Calculated properties

- tetragonal InTlTe<sub>2</sub>, external pressure of 1.5 GPa: WC cell volume per atom 29.8 Å³ per atom [lab value: InTlTe2 (I4/mcm) at ambient pressure: volume 32.28 Å³/atom (diffraction)]
- Cu3Au-type Ir<sub>3</sub>Hf: rSCAN electronic density of states near the Fermi level (within about 0.4 eV) 0.677 states/eV per atom